Computed values

compound & symmetry & case & method & remark & result & measured \\
\hline
zinc-blende MgSe & F-43m & - & PBEsol & - & incompressibility 48 GPa & MgSe (Fm-3m): bulk modulus = 62.8 GPa (powder, energy-dispersive X-ray diffraction under pressure) \\
BaSiCS & - & 2D form & WC & doubtful & VBM depth below vacuum 5.04 eV & - \\
NbW3C2N2 & Pmm2, no. 25 & biaxially strained by -1% in the (001) plane & r2SCAN & - & DOS near E_F (about ±0.2 eV) 0.215 states/eV per atom; ⟨σ_∥⟩ (tension positive) -9.108 GPa & - \\
CdTiPAs & R3m, no. 160 & biaxially strained by +2% in the (0001) plane & HSE06 & - & calculated band gap E_g 1.17 eV & - \\
Pd2MnNiO4 & P2/m, no. 10 & - & PBEsol & - & average distance from the Mn site to its 6 nearest neighbors 1.914 Å & - \\
Zn4SSe3 & Cm, no. 8 & - & LDA & - & ρ 5.317 g/cm^3; mean nearest-neighbour (NN) spacing 2.350 Å; lattice parameter along the a axis 14.40 Å; b-axis lattice constant 3.876 Å; c 6.708 Å; lattice parameter β (conventional cell) 117.8 deg & - \\
Au2In & P63/mmc, no. 194 & at 2.5 GPa & rSCAN & - & calculated band gap E_g 0.00 eV & - \\
GaSb & Cmcm, no. 63 & at 2 GPa & r2SCAN & - & atomic volume 23.0 Å^3/atom & - \\